{"formula": "antimony tritelluride", "sg": "Pnma", "xc": "PBE+D3(BJ)", "remark": "doubtful", "static dielectric constant": 115.9, "experimental value": "Sb2Te3 (phase not stated): static permittivity 36.5 (along c, 80 K)"}
{"formula": "VNb2WO8", "sg": "Pm", "case": "+3% uniaxial strain parallel to [100]", "xc": "DFT-PBEsol", "volume [Å³/atom]": 11.1}
{"formula": "ordered SnS0.5Se1.5", "case": "two-dimensional crystal", "xc": "DFT-PBEsol", "hole mass (harmonic mean over directions) [m_e]": 0.378}
{"formula": "Au2LiNaSe2", "sg": "P4mm", "xc": "DFT-PBEsol", "lowest optical phonon at the zone centre (negative if imaginary) [cm⁻¹]": -90.36}
{"formula": "orthorhombic molybdenum digermanide", "case": "+2% uniaxial strain parallel to [001]", "xc": "DFT (r2SCAN)", "longest distance from Ge to its first shell of neighbours [Å]": 3.101, "mean transverse strain [%]": -0.445}
{"formula": "IrNi3Sn4", "sg": "R3m", "xc": "RPBE", "density of states within about 0.2 eV of the Fermi level [states/eV per atom]": 0.521}
{"formula": "Hf2Ge2SeS", "sg": "P4mm", "xc": "PET-OMAD-S (machine-learned potential)", "lowest optical phonon at the zone centre (negative if imaginary) [cm⁻¹]": 87.17}
{"formula": "CaPbCuO3", "sg": "Imm2", "case": "at 2.5 GPa", "xc": "DFT-PBEsol", "lattice constant a [Å]": 3.365, "lattice constant b [Å]": 3.852, "lattice constant c [Å]": 12.33, "density [g/cm³]": 7.457, "mean distance to the nearest neighbour [Å]": 2.081, "mean distance from the Ca site to its 7 nearest neighbours [Å]": 2.483}
{"formula": "MoTe2", "case": "sheet", "xc": "HSE06@PBE", "electron affinity [eV]": 3.29}
{"formula": "lanthanum orthoniobate", "sg": "Cmmm", "xc": "HSE06@PBE", "calculated band gap [eV]": 3.93, "experimental value": "LaNbO4 (C2/c): optical gap 4.35 eV (from a fit that allows for excitons, at an unstated temperature, by diffuse reflectance, on a powder)"}
{"formula": "Ga2TeSe", "sg": "P-6m2", "xc": "r²SCAN+D3(BJ)", "electron effective mass [m_e]": 0.11}
{"formula": "Zn3PbSe2Te2", "sg": "Cm", "xc": "HSE06@PBE", "calculated band gap [eV]": 1.47}
{"formula": "tin(IV) oxide", "sg": "P3221", "xc": "DFT-PBEsol", "density [g/cm³]": 5.070, "mean distance to the nearest neighbour [Å]": 1.957, "lattice constant a [Å]": 5.228, "lattice constant c [Å]": 6.256, "mean distance from the Sn site to its 4 nearest neighbours [Å]": 1.963, "experimental value": "SnO2 (cassiterite, P42/mnm): density 6.99 g/cm³ (gem-quality mineral)"}
{"formula": "Co4CdCaO8", "sg": "F-43m", "case": "pressurized to 10 GPa", "xc": "DFT-PBE", "electron effective mass [m_e]": 0.90}
{"formula": "Pb2Co2RuMn", "sg": "P-3m1", "case": "+1.5% uniaxial strain parallel to [1-100]", "xc": "DFT (r2SCAN)", "density of states within about 0.2 eV of the Fermi level [states/eV per atom]": 0.478, "spin polarisation near the Fermi level [%]": 9.29, "largest spin moment on one atom [μB]": 3.768}
{"formula": "PtIrGe2", "sg": "Pmn21", "case": "biaxial ε∥ = +1.6%, (001) plane", "xc": "PET-OMat-S (machine-learned potential)", "energy relative to the unstrained cell [meV/atom]": 6.847, "mean in-plane stress, positive in tension [GPa]": 4.085}